Simulation summary

4H-SnS2 by ωB97X -> calculated widest gap near the Fermi level 6.513 eV, calculated gap between filled and empty levels 6.513 eV [expt.: band gap = 2.22 eV (4-layer polytype, optical absorption)]
monoclinic Co4PdNi3 (C2/m, no. 12), (010) surface, 6.3 Å film by PET-OMat-S (machine-learned potential) -> surface energy 2.20 J/m2
Zn2ZrGe2 (Cmcm), (001) surface, 5.7 Å film by HISS -> work function 4.57 eV
NiAu5In4 (C2/m), (010) surface, 8.0 Å film by HISS -> density of states within about 0.2 eV of the Fermi level 0.295 states/eV per atom
tetragonal Zr2TiAu (P4/mmm, no. 123), (110) surface, 6.6 Å film by r²SCAN -> work function 3.84 eV
hexagonal Nb3Se4 (P63/m, no. 176) by HSE -> density of states within about 0.4 eV of the Fermi level 0.317 states/eV per atom
tetragonal Fe4PdPtB4 (P4/m, no. 83) by revTPSS -> magnetic moment 0.89 μB/atom
trigonal CoCu2Al3 (P3m1, no. 156), (11-20) surface, 6.8 Å film by r2SCAN+rVV10 -> work function 4.33 eV
orthorhombic Sr2FePtSn6 (Amm2, no. 38) by BEEF-vdW -> volume 26.6 Å³/atom
Ge7SSe3Te3 (Cm), Al substituting for Ge (site 2 of 7), 1 in 28 by GGA-PBEsol -> substitution energy -0.17 eV
hexagonal TiO2 (P63/mmc, no. 194) by r²SCAN -> electron effective mass 1.03 m_e [expt.: TiO2 (anatase, I41/amd): electron mass = 1 m_e (smallest effective mass, slightly oxygen-deficient)]
InAlSe3, neutral Se-site vacancy (next to 1 Al) in a sheet, 45-atom cell by HSE -> height between the outermost atoms 6.452 Å, largest shift of a host atom 0.785 Å
orthorhombic Al5As4Sb (Imm2, no. 44), neutral Li interstitial defect, 30-atom cell, from the pure elements by r²SCAN -> formation energy 0.50 eV
β2-Na2ThF6, (10-10) surface, 15.6 Å film by r²SCAN -> calculated band gap 7.26 eV
triclinic CrRh2Se4 (P-1, no. 2), neutral Rh-site vacancy, 28-atom cell by r²SCAN -> density of states within about 0.4 eV of the Fermi level 0.273 states/eV per atom, spin polarisation near the Fermi level 0.29 %, net spin moment of the cell 0.355 μB, largest spin moment on one atom 3.165 μB
tetragonal Zn2SeTe (I-42d, no. 122), (110) surface, 6.2 Å film by r²SCAN -> electron affinity 3.55 eV